DFT results

Task: estimate the r²SCAN result for Ti20KO8N16 (P-3m1, No. 164).
Answer: ρ 4.45 g/cm3, energy relative to competing phases 29 meV per atom, crystal binding energy relative to isolated atoms 6.58 eV atom⁻¹ and density of states at the Fermi level 0.44 per eV per atom

Task: estimate the r²SCAN result for Ni2Fe(101) (Immm, No. 71) (slab: large).
Answer: r²SCAN ΔE_ads(O) -0.33 eV

Task: estimate the r2SCAN+rVV10 result for WPb2CaO6 (P21/c, No. 14).
Answer: magnetization M 0.00 μB per atom

Task: estimate the r²SCAN result for Co2Ta3Sb2(001) (I4/mmm, No. 139).
Answer: E_vac − E_F 4.25 eV

Q: What does r²SCAN give for AlTaO4 (I-4m2)?
A: The ρ is 6.59 g/cm3, the energy relative to competing phases is 79 meV per atom and the crystal binding energy relative to isolated atoms is 6.95 eV atom⁻¹.
Measurements on AlTaO4 (alumotantite, Pbcn) find a density of 7.47 g/cm³.

Task: estimate the HSE06 result for Ca5Ge2Te2 (Cmce, No. 64).
Answer: calculated band gap 1.48 eV

Task: estimate the r²SCAN result for ZrSiTe (P4/nmm).
Answer: magnetization M 0.00 μB per atom

Q: What does a hybrid's calculation of manganese's light (HSE06 ΔSCF on r2SCAN+U's structure, scaled to measurement) give for SrCa2(OH)F5 (R-3m)?
A: The E_em(Mn²⁺) is 2.44 eV.

Q: What does r²SCAN give for Ag16Ba2Li(21-31) (R3m, No. 160)?
A: The surface energy is 0.82 J m⁻².

Q: What does r²SCAN give for NbGa4LiCs6S12 (C2, No. 5)?
A: The cell volume per atom is 31.9 Å^3/atom.

Task: estimate the r²SCAN result for Ba2TiO6Te (R3, No. 146).
Answer: shear modulus μ 20 GPa and elastic modulus 55 GPa

Task: estimate the r²SCAN result for Ni9Fe3Mg2P7 (P-6, No. 174).
Answer: heat of formation -0.57 eV atom⁻¹